Computed values

In experiments on unstrained MgSe (zincblende, F-43m), the band gap is 4.0 eV. According to GW (G0W0 from PBEsol), rock-salt MgSe in Fm-3m (+3% uniaxial strain along [110], other dimensions held) has a calculated direct gap E_g,dir of 3.424 eV.

At the HSE06@PBE level, zincblende beryllium sulfide shows a calculated direct gap E_g,dir of 6.825 eV.

According to DFT (PBEsol), cubic strontium fluoride (at 5 GPa) has a calculated direct gap E_g,dir of 7.365 eV.

Experimentally, BP (F-43m) has a smallest direct gap of 4.25 eV (film, photo- and electroreflectance). According to optB88-vdW, cubic boron phosphide (+3.38% shear strain between [110] and [001]) has a calculated direct gap E_g,dir of 3.072 eV.

Experimentally, ZnO (P63mc) at ambient pressure has a band gap of 3.2 eV (300 K). At the GW (G0W0 from PBE) level, zincite (zinc oxide) (at 8 GPa) shows a calculated direct gap E_g,dir of 2.183 eV.

Measurements on unstrained ZnSe0.5Te0.5 (alloy, F-43m) find a band gap of 2.12 eV. According to GW (G0W0 from PBE), Zn2SeTe in P-4m2 (-3.6% biaxial strain in the (001) plane) has a calculated direct gap E_g,dir of 1.783 eV.

Experiment gives NaI (Fm-3m) a band gap of 5.9 eV (at an uncertain temperature). At the GW (G0W0 from LDA) level, NaCl-type sodium iodide shows a calculated direct gap E_g,dir of 5.641 eV.

As measured, Ga2AlN3 (alloy, P63mc) has a band gap of 4.09 eV (film, photoluminescence peak). At the HSE06@PBE level, gallium aluminum nitride (Ga2AlN3) in Imm2 shows a calculated direct gap E_g,dir of 3.789 eV.

According to PBE0, scandium aluminum nitride (Sc2AlN3) in I4/mmm (+4.5% uniaxial strain along [001]) has a calculated direct gap E_g,dir of 2.268 eV.

At the RPBE level, cesium tin phosphide (CsSnP) in P4/nmm shows a calculated direct gap E_g,dir of 1.164 eV.

Experiment gives unstrained CdSe (zincblende, F-43m) a band gap of 1.7 eV (300 K). According to GLLB-SC, zincblende cadmium selenide (+0.8% biaxial strain in the (001) plane) has a calculated direct gap E_g,dir of 1.380 eV.

In experiments on BN (hexagonal layered, P63/mmc), the smallest direct gap is 6.36 eV (film, 300 K, photocurrent excitation spectroscopy). According to GFN1-xTB (tight binding), boron nitride (BN) in Fmm2 has a calculated direct gap E_g,dir of 3.854 eV.

When BeTe (zinc blende, F-43m) at ambient pressure is measured, the smallest direct gap is 4.1 eV (300 K, optical reflection). At the WC level, beryllium telluride (BeTe) in F-43m (at 2 GPa) shows a calculated direct gap E_g,dir of 3.603 eV.

At the vdW-DF level, NaNCO in R3m (+2% biaxial strain in the (11-20) plane, other dimensions held) shows a calculated direct gap E_g,dir of 4.578 eV.

Experiment gives AgAlS2 (I-42d) a band gap of 3.19 eV (the energy of the direct band-edge exciton, at 300 K, by thermoreflectance spectroscopy, on a single crystal). At the GW (G0W0 from PBE) level, silver aluminum sulfide (AgAlS2) in P3m1 (+1.5% uniaxial strain along [0001]) shows a calculated direct gap E_g,dir of 2.733 eV.

At the GW (G0W0 from PBE) level, antifluorite potassium selenide shows a calculated direct gap E_g,dir of 3.813 eV.

According to HSE03, antifluorite Rb2S in Fm-3m has a calculated direct gap E_g,dir of 3.241 eV.

According to HSE06@PBE, antifluorite beryllium carbide (+3% biaxial strain in the (001) plane, other dimensions held) has a calculated direct gap E_g,dir of 4.524 eV.

According to r²SCAN+D3(BJ), antifluorite potassium sulfide (at 4 GPa) has a calculated direct gap E_g,dir of 3.583 eV.

According to HSE06 hybrid DFT, ordered Sn0.25Si0.75 in P-4m2 (+0.75% biaxial strain in the (001) plane) has a calculated direct gap E_g,dir of 1.059 eV.

According to PBE0, AlBP2 in P-4m2 has a calculated direct gap E_g,dir of 2.250 eV.

In experiments on RbCl (NaCl type, Fm-3m), the band gap is 8.2 eV. At the PBEsol0 level, RbCl in Pm-3m shows a calculated direct gap E_g,dir of 7.162 eV.

Experiment gives unstrained BAs (F-43m) a smallest direct gap of 4.12 eV (298 K, ellipsometry). According to GW (G0W0 from PBEsol), cubic boron arsenide in F-43m (+0.75% biaxial strain in the (001) plane) has a calculated direct gap E_g,dir of 3.975 eV.

According to rSCAN, ordered In0.25Al0.75As in R3m has a calculated direct gap E_g,dir of 1.477 eV.